Calculated properties

PBE0@PBE predicts that SnTeO₄ [Cmmm] (at 5 GPa) has a calculated band gap of 2.14 eV.
r²SCAN+SOC predicts that Cu₆SeS₅ [P3m1] (at 3 GPa) has a calculated band gap of 0.00 eV.
LDA (VWN) predicts that CrWSiN [Pmm2] has a density of states within about 0.2 eV of the Fermi level of 0.587 states/eV per atom, a mean Fermi velocity of 2.536 10⁵ m/s and a largest spin moment on one atom of 0.000 μB.
SevenNet-0 (machine-learned potential) gives Al₃MnNi₄ [Im3̄m] a shear modulus (Hill average) of 33.17 GPa, a Young's modulus (Hill average) of 92.39 GPa, an elastic constant C11 of 154.0 GPa, an elastic constant C12 of 138.3 GPa, an elastic constant C13 of 138.5 GPa and an elastic constant C33 of 153.7 GPa.
DFT-LDA gives bcc Sn [Im3̄m] a volume of 25.3 Å³/atom. In the lab, Sn (I41/amd) shows a volume of 27.05 Å³/atom (diffraction).
DFT (PBEsol) gives Sn₂AuSb₂ [Aea2] (-1% isotropic strain within the (001) plane) a volume of 25.2 Å³/atom.
PET-OMAD-S (machine-learned potential) gives cubic perovskite SnSrO₃ a volume of 13.4 Å³/atom. When SnSrO3 (Pnma) is measured, the volume is 13.13 Å³/atom (diffraction).
DFT (PBEsol) predicts that BiSrO₂I [Cmcm] has a calculated band gap of 2.75 eV.
r2SCAN meta-GGA gives HfTaVC₃ [P3m1] a density of states within about 0.2 eV of the Fermi level of 0.254 states/eV per atom.
PBE+U predicts that Eu₆Li₆As₁₇ [I4̄3m] has a formation energy of -0.50 eV/atom.
LAK predicts that KCsBrI [P4mm] (-1% isotropic strain within the (100) plane) has a calculated band gap of 4.38 eV.
r2SCAN meta-GGA gives RuCoNiSi6 [P3m1] a density of states within about 0.2 eV of the Fermi level of 0.327 states/eV per atom.
PBE+U predicts that FeMg₂Ba₂F₁₀ [C2/m] has a largest spin moment on one atom of 3.780 μB.
DFT-LDA predicts that TiZrSi₂ [Pmn2₁] (+3% axial strain along [100] at fixed cross-section) has a density of states within about 0.2 eV of the Fermi level of 0.312 states/eV per atom.
DFT (PBE) predicts that Al4Te2SeS [Pm] has a lattice constant a of 6.158 Å, a lattice constant b of 3.977 Å, a lattice constant c of 9.523 Å, a density of 3.377 g/cm³, a mean distance to the nearest neighbour of 2.501 Å and a β of the conventional cell of 90.95 °.
DFT (PBEsol) gives B3P2N [Cmc21] a lowest optical phonon at the zone centre (negative if imaginary) of 201.2 cm⁻¹.
DFT (PBEsol) predicts that Rb₄GeS₄ [P4̄3m] (-1.5% isotropic strain within the (001) plane) has a mean electron effective mass of 0.43 m_e.
Stillinger-Weber (force field) gives Cd2Zn3SeTe4 [R3m] a shear modulus (Hill average) of 21.79 GPa, a Young's modulus (Hill average) of 57.08 GPa, an elastic constant C11 of 82.97 GPa, an elastic constant C12 of 36.01 GPa, an elastic constant C13 of 32.64 GPa and an elastic constant C33 of 81.45 GPa.
RPBE predicts that Fe₆GeSi [P4/mmm] has a net magnetic moment of 1.59 μB/atom.
vdW-DF-cx predicts that Ti₂TaHfSi₄ [Pmm2] (remark: doubtful) has a density of states within about 0.2 eV of the Fermi level of 0.577 states/eV per atom.
DFT (PBEsol) predicts that ReMo₂ [Fmmm] (-2% isotropic strain within the (001) plane) has a longest distance from Mo to its first shell of neighbours of 2.728 Å and a strain normal to the (001) plane of 1.965 %.
DFT (PBEsol) gives Ni₃PtCo₃Fe [Pmm2] (uniaxial [010] strain of +1.2%) a lattice constant a of 2.532 Å, a lattice constant b of 8.184 Å, a lattice constant c of 4.358 Å, a density of 11.10 g/cm³, a mean distance to the nearest neighbour of 2.461 Å and a shortest distance from Co to its first shell of neighbours of 2.434 Å.
SCAN predicts that Mn₂BiSbO₆ [R3] ((0001)-layered antiferromagnetic order) has a largest spin moment on one atom of 4.272 μB.
r²SCAN+D3(BJ) predicts that NbHf₃S₈ [P2/m] (uniaxial [010] strain of -1.5%) has a density of states within about 0.4 eV of the Fermi level of 0.225 states/eV per atom, an energy relative to the unstrained cell of 2.440 meV/atom and a uniaxial stress, positive in tension of -2.360 GPa.